DFT results

crystal  space group  case  theory  result  lab value
Sr<sub>2</sub>ZrRuO<sub>6</sub>  I4/m, #87  under uniaxial strain of +2% in the [001] direction  PBE  avg. transverse strain ε<sub>T</sub> -0.535 %  -
CuSbF<sub>4</sub>  Cmmm, #65  -  SCAN  computed electronic band gap 0.00 eV  -
wurtzite magnesium telluride  -  biaxial ε<sub>∥</sub> = -3%, (0001) plane  LDA  atomic volume 31.9 Å^3/atom  unstrained MgTe (P63mc): volume 33.00 Å³/atom (diffraction)
BC8 germanium  -  biaxial ε<sub>∥</sub> = -2%, (111) plane  rev-vdW-DF2  atomic volume 21.8 Å^3/atom  unstrained Ge (Fd-3m): volume 22.64 Å³/atom (298 K, diffraction)